Crystal	Space group	experiment	Method	Remark	Computed band gap [eV]
BiMg$_2$GaN$_4$	#31	-	hybrid DFT (HSE06)	-	1.55
ordered MgSe$_{0.2}$S$_{0.8}$	#139	-	G0W0 with spin-orbit coupling	-	4.42
orthorhombic LuAlO$_3$	-	-	G0W0 with spin-orbit coupling	-	8.70
CsSmCdS$_3$	#63	-	hybrid DFT (HSE06)	4f levels left out	3.67
KZnSb	#194	-	G0W0 with spin-orbit coupling	-	1.29
corundum-type In$_2$O$_3$	-	optical gap 3.08 eV (rhombohedral (corundum-type), from the matched diffraction card and hexagonal indexing, powder, UV-visible absorption)	PBE0	-	3.47
Ba$_3$Ga$_3$Si	#44	-	DFT (r2SCAN)	-	0.00
Hf$_4$TaC$_4$	#87	-	DFT (r2SCAN)	-	0.00
Sr$_2$P	#227	-	DFT (r2SCAN)	-	0.00
KTbTe$_4$	#125	-	hybrid DFT (HSE06)	4f levels left out	0.70
stannite Cu$_2$ZnSiS$_4$	-	Cu2ZnSiS4 (orthorhombic, wurtzite-derived, Pmn21): band gap 3.04 eV	TASK	-	2.37
SrSn3S4	R-3m	-	hybrid DFT (HSE06)	-	0.55
Ba$_2$Bi$_2$O$_5$	#14	-	hybrid DFT (HSE06)	-	3.10
titanite-type CaAlTaO$_5$	-	-	hybrid DFT (HSE06)	-	5.58
RbVO$_3$	#57	band gap 3.1 eV (powder, 295 K, diffuse reflectance)	hybrid DFT (HSE06)	-	4.69
Ga$_4$SnSb$_2$Te	#121	-	HSEsol	-	0.81
Cu$_2$CdSiTeSe$_3$	#8	-	hybrid DFT (HSE06)	-	1.38
LiLa$_3$Al$_2$	#164	-	DFT (r2SCAN)	-	0.00
AgMg2GaS4	I-42m	-	hybrid DFT (HSE06)	-	3.27
Sc$_2$OsPb	#225	-	DFT (r2SCAN)	-	0.00
ScGaO$_3$	#185	-	PBE0	-	5.71
K$_2$S$_3$	#36	-	hybrid DFT (HSE06)	-	2.37
ordered Ba$_{0.5}$Sr$_{0.5}$O$_2$	#12	-	hybrid DFT (HSE06)	-	4.71
AgCuHgSnTe$_4$	#82	-	hybrid DFT (HSE06)	without spin-orbit coupling	0.29
ordered CaGeAs$_{1.5}$P$_{0.5}$	#5	-	DFT (r2SCAN)	-	0.83
Sr2ZnGe2O7	P-421m	band gap 4.31 eV (powder, 295 K, diffuse reflectance)	DFT (r2SCAN)	-	3.77
Ge$_3$Ir$_2$Te$_3$	#148	-	hybrid DFT (HSE06)	-	1.25
CdAlSbTe	#31	-	DD-RSH-CAM with spin-orbit coupling	-	1.76
Na$_3$Cd$_4$	#71	-	r2SCAN+rVV10	-	0.00
Sr$_3$Cr$_2$S$_6$	#167	-	hybrid DFT (HSE06)	-	2.13
Zn$_3$Mo$_2$O$_8$(TeO$_3$)	#12	-	r2SCAN+U	-	3.36
Ag$_2$CrF$_8$	#2	-	hybrid DFT (HSE06)	-	2.76